DFT results

GGA-PBEsol gives wurtzite AlSb [P63mc] a compression modulus of 54 GPa. In experiments on AlSb (F-43m), the bulk modulus is 58.2 GPa.
PBEsol+D3(BJ) predicts that BiBa₂Br [R3̄m, no. 166] (remark: doubtful: it relaxed to a cell whose proportions differ from the given one's by over 8%) has a compression modulus of 25 GPa.
PET-OMat-S (machine-learned potential) predicts that TiV2Cu [P4mm] has a compression modulus of 136 GPa.
PET-MAD-S 1.6 (machine-learned potential) predicts that CdNa₂GeS₄ [Pmn2₁, no. 31] has a compression modulus of 37 GPa.
r²SCAN gives CrCdSi₄O₁₀ [P4/ncc, no. 130] a compression modulus of 120 GPa.
EAM (force field) predicts that Ni₄Pt₄Fe [I4/mmm, no. 139] has a compression modulus of 201 GPa.
rev-vdW-DF2 gives tungsten disulphide [Pa3̄, no. 205] a compression modulus of 154 GPa. In the lab, WS2 (P63/mmc) shows a bulk modulus of 61 GPa.
r²SCAN gives Hf₂SnSrO₆ [R3, no. 146] a compression modulus of 74 GPa.